Simulation summary

With DFT (r2SCAN), we obtain for Li₃WRh₄ in I4/mmm a formation energy of -0.22 eV/atom.
Calculations on Sc₃PdO in I4/mcm with DFT (r2SCAN) yield a formation energy of -1.71 eV/atom.
Calculations on Y2PtSi in P21/m with DFT (r2SCAN) yield a formation energy of -1.13 eV/atom.
With DFT (r2SCAN), we obtain for Li₂Cu₂PoO₆ in C2/m a formation energy of -1.14 eV/atom.
With r2SCAN+rVV10, we obtain for CdSn5Br12 in C2/m a formation energy of -0.82 eV/atom.
Calculations on C₇H₁₃O₈N in P1 with r2SCAN+rVV10 yield a formation energy of -0.70 eV/atom.
Calculations on Ba₆AgAu₂N in R3 with DFT (r2SCAN) yield a formation energy of -0.47 eV/atom.
Calculations on Sr₄InGa in P1̄ with DFT (r2SCAN) yield a formation energy of -0.35 eV/atom.
Calculations on Ti₆RuZn₅ in Cmmm with DFT (r2SCAN) yield a formation energy of -0.32 eV/atom.
In experiments on NiPt (P4/mmm), the formation enthalpy is -19 kJ/mol (298 K, calorimetry). Calculations on NiPt in P2 with DFT (r2SCAN) yield a formation energy of -0.06 eV/atom.
With DFT (r2SCAN), we obtain for Ba₂AuGe in Cmcm a formation energy of -0.70 eV/atom.
Calculations on BaMgVF₇ in P2₁/c with r2SCAN+U yield a formation energy of -3.73 eV/atom.